DFT results

CuAlTe2 (space group I-42d); r2SCAN; shear elastic modulus 27 GPa; Young's modulus 70 GPa
tetragonal CaPd₂Ag(116) surface (space group I4/mmm); PBEsol; specific surface energy 1.10 J m-2
Pb9TiO11 (space group P1), no spin; r2SCAN+rVV10; crystal density 9.07 g/cm³; atomization energy per atom 4.58 eV/atom
tetragonal Cs₄TlI₅ (space group I4); HSE06; theoretical VBM–CBM gap 4.30 eV
InSbS2 (space group Pm); r2SCAN+rVV10; formation energy per atom -0.53 eV/atom
tetragonal Fe₃Co₄Si(114) surface (space group I4/mmm); r2SCAN; H₂O adsorption energy (r2SCAN) -0.49 eV; NH₃ adsorption energy (r2SCAN) -0.84 eV; E_ads(H₂O) − E_ads(NH₃) (r2SCAN) 0.342 eV
Fe53P (space group R32); r2SCAN; total magnetic moment per atom 2.69 μ_B/atom
rankinite (Ca₃Si₂O₇); HSE06; theoretical E_g (direct) 6.17 eV
InAl2N3 (space group P63mc), (20-21) surface; r2SCAN (remark: may be polar); specific surface energy 1.82 J m-2
Ag3InI6 (space group C2), (11-1) surface; r2SCAN+rVV10; specific surface energy 0.17 J m-2
SrCa2P2 (space group P-3m1); r2SCAN+rVV10; total magnetic moment per atom 0.00 μ_B/atom
Zr15VSi16 (space group Cm); r2SCAN; average volume per atom 17.4 Å^3/atom
orthorhombic SrCu₄Ag (space group Cmmm); r2SCAN; B_0 87 GPa
cubic ZrC(100) surface; r2SCAN (remark: on (100), with the saddle 0.38 eV below the gas); ΔE‡_diss from H₂O(g) (r²SCAN) 0.00 eV
BaMg2Si2O7 (space group C2/c); r2SCAN; crystal density 3.72 g/cm³; decomposition energy (negative if stable) 3 meV atom⁻¹; atomization energy per atom 6.04 eV/atom
rhombohedral BaTiO3 (space group R3m); r2SCAN; average volume per atom 13.0 Å^3/atom; vs observed: volume 12.83 Å³/atom (diffraction)
tausonite (SrTiO₃), (100) surface plane; r2SCAN; specific surface energy 1.19 J m-2
HfTa2C3 (space group P-3m1); PBEsol; total magnetic moment per atom 0.00 μ_B/atom
monoclinic La₂Ni₅B₄ (space group C2/m); r2SCAN; B_0 147 GPa
tetragonal BaCdAsF (space group P4/nmm); HSE06+D3; theoretical E_g (direct) 1.65 eV; theoretical E_g (with SOC) 1.54 eV; crystal density 6.41 g/cm³; decomposition energy (negative if stable) -23 meV atom⁻¹
t-LaVO₄, neutral oxygen vacancy (Vac_O), O-rich growth conditions; r2SCAN; defect formation energy 5.68 eV
rhombohedral Zr₂Ni₂GaSb (space group R3m); r2SCAN+rVV10; crystal density 7.63 g/cm³; atomization energy per atom 5.40 eV/atom
rhombohedral Li₄TaNb₃O₁₂ (space group R3), vanadium-on-tantalum substitution; the study of a defect (r2SCAN, along one configuration coordinate); FWHM of the defect emission band at 300 K 0.72 eV; defect Huang-Rhys factor S 14.8
orthorhombic La₆MgCo₂(011) surface (space group Immm), spin polarisation off; r2SCAN; specific surface energy 0.76 J m-2
triclinic RuZn₈Ge₇As₁₂P₄ (space group P1); r2SCAN; total magnetic moment per atom 0.00 μ_B/atom
Ti2GeSi (space group P21/m), interstitial H; r2SCAN; binding energy (BE) of one additional H atom -0.16 eV; volume occupied by a single inserted H atom 1.3 Å^3; change in total magnetization of the cell upon insertion of one H atom 0.00 μB
rhombohedral ZnIn₄P₄S (space group R3m); r2SCAN+rVV10; theoretical E_g (direct) 0.98 eV
monoclinic V₄Al₅(113̄) surface (space group C2/m); r2SCAN; specific surface energy 1.75 J m-2
orthorhombic LaRh₅Si₂ (space group Immm); r2SCAN; crystal density 9.16 g/cm³; decomposition energy (negative if stable) 18 meV atom⁻¹; atomization energy per atom 5.89 eV/atom; total DOS at the Fermi energy 0.49 per eV per atom
LaIr2Ge2 (space group P4/nmm), (111) surface; r2SCAN+rVV10; work function 4.17 eV
trigonal Mo₂Al (space group P3̄m1); r2SCAN; total magnetic moment per atom 0.00 μ_B/atom
TmIr2 (space group Fd-3m); r2SCAN; shear elastic modulus 97 GPa; Young's modulus 254 GPa